First-principles data

lead sulfide (PbS) (I4/mmm, #139) by r2SCAN+rVV10 -> volume per atom 28.5 A^3/atom [lab value: PbS (Fm-3m): volume 26.06 Å³/atom (250 K, diffraction)]
C3Ti3V (Cmcm, #63) by HISS -> volume per atom 10.9 A^3/atom
AlGa3S2Se2 (P3m1, #156) by rev-vdW-DF2 -> volume per atom 23.3 A^3/atom
orthorhombic-I HfO2 (Pbca), +1% uniaxial strain along [100] by PBEsol -> volume per atom 10.9 A^3/atom [lab value: unstrained HfO2 (Pbca): volume 11.04 Å³/atom (diffraction)]
C8H6N2O2S4 (P-1, #2) by optB88-vdW -> volume per atom 11.8 A^3/atom [lab value: volume 12.81 Å³/atom (298 K, diffraction)]
BiInTe (Pnma, #62) by PET-OMat-S (machine-learned potential) (remark: doubtful: it relaxed to a cell whose proportions differ from the given one's by over 8%) -> volume per atom 37.0 A^3/atom
Ta7Zr (P4/mmm, #123) by PBEsol -> volume per atom 18.1 A^3/atom
Al3InS4 (P63mc, #186), (0001) in-plane biaxial strain of +2% by r2SCAN+D3(BJ) -> volume per atom 23.3 A^3/atom
BCo2Ta (P21/c, #14) by HSE06 -> volume per atom 10.4 A^3/atom
CsClF (I4/mmm) by PBEsol+D3 -> volume per atom 27.6 A^3/atom
SbAlCl6 (C2/m) by r2SCAN+D3(BJ) -> volume per atom 29.3 A^3/atom
Mo3NbTa2 (I4/mmm, #139) by MACE-MPA-0 (machine-learned potential) -> volume per atom 16.9 A^3/atom
PtS3SeZr (Pm, #6) by SCAN+rVV10 -> volume per atom 21.5 A^3/atom
Li4UO5 (I4/m), +0.75% biaxial strain in the (001) plane by r2SCAN+rVV10+SOC -> volume per atom 9.9 A^3/atom
Ir3Re (P63/mmc, #194) by MS1 -> volume per atom 13.9 A^3/atom
BiCaSbZn (I4/mmm, #139), (100) in-plane biaxial strain of +1% by PET-MAD-S 1.6 (machine-learned potential) -> volume per atom 27.3 A^3/atom
Mg4CdBeS6 (P2/m) by r2SCAN -> volume per atom 17.6 A^3/atom
MoN4Ti3 (R-3m, #166) by MACE-MPA-0 (machine-learned potential) -> volume per atom 9.8 A^3/atom
BiNaO6Sc2 (R3, #146) by r2SCAN -> volume per atom 12.7 A^3/atom
NbO9Pb4Ta (P3c1, #158) by r2SCAN -> volume per atom 16.7 A^3/atom
Y2Cu2In (P4/mbm) by HSE06 -> volume per atom 21.5 A^3/atom
LaNO2Zr (I212121, #24) by PBEsol -> volume per atom 13.9 A^3/atom
BaCu2O2 (I41/amd, #141) by r2SCAN -> volume per atom 16.5 A^3/atom [lab value: volume 16.48 Å³/atom (diffraction)]
chalcopyrite CdSiAs2 (I-42d), at 2 GPa by r2SCAN -> volume per atom 23.3 A^3/atom
Al3Ru2 (I4/mmm, #139) by SevenNet-l3i5 (machine-learned potential) -> volume per atom 13.8 A^3/atom
Al2GeMnO6 (R3, #146) by rigid-ion Morse (force field) -> volume per atom 9.4 A^3/atom
Pb5H10N2Te2 (C2/c), at 6 GPa by r2SCAN+rVV10 -> volume per atom 14.8 A^3/atom
BiHfPd (P-62m, #189) by LAK -> volume per atom 22.1 A^3/atom
manganese distannide (MnSn2) (I4/mcm, #140), (110) in-plane biaxial strain of -1.2% by PET-OMat-S (machine-learned potential) -> volume per atom 19.0 A^3/atom [lab value: unstrained MnSn2 (I4/mcm): volume 19.94 Å³/atom (157 K, diffraction)]
BeMg3TeS3 (Amm2) by BEEF-vdW -> volume per atom 23.2 A^3/atom
Sc4SnBiTe2 (P2/m) by r2SCAN -> volume per atom 26.1 A^3/atom
GeSi3 (P-4m2) by PBEsol -> volume per atom 20.6 A^3/atom